DFT results

Crystal, Space group, Case, Functional, Remark, Cell volume per atom [Å^3/atom], measured
K2BiNbO6, P4/mmm, -, PBEsol, -, 13.6, -
NbWMoSi6, "Fmm2, no. 42", (001) plane strained biaxially by -0.8%, PBEsol, -, 13.5, -
15R-SiC, R3m, +1% uniaxial strain along [0001], GFN1-xTB (tight binding), -, 11.4, unstrained SiC (P3m1): volume = 10.33 Å³/atom (diffraction)
tetragonal lanthanum oxide chloride, "P4/nmm, no. 129", -, PBE, -, 19.9, "volume = 19.47 Å³/atom (293 K, diffraction)"
IrNiCu4Ga4, "P4mm, no. 99", -0.75% uniaxial strain parallel to [001], SevenNet-l3i5 (machine-learned potential), -, 13.3, -
Ge5Si3, P3m1, -, PBEsol, -, 21.6, -
Ag2Mn3NbO8, "C2/m, no. 12", -, PBE+U, -, 12.9, -
Mo2F5, C2/c, -, PBE, not the ground state; doubtful, 17.5, -
Sr2ScTaO6, "P4/mmm, no. 123", -, MACE-MPA-0 (machine-learned potential), -, 13.7, -
CdI2-type platinum(IV) selenide, -, -2% uniaxial strain parallel to [1-100], optB88-vdW, doubtful: it relaxed to a cell whose proportions differ from the given one's by over 8%, 21.8, unstrained PtSe2 (P-3m1): volume = 20.18 Å³/atom (diffraction)
GeSi3O8, Pmmm, -1.5% uniaxial strain along [001], PBEsol, -, 8.2, -
Pb2ZrTiO6, I4mm, +1% biaxial strain in the (100) plane, PET-OMAD-S (machine-learned potential), -, 13.5, -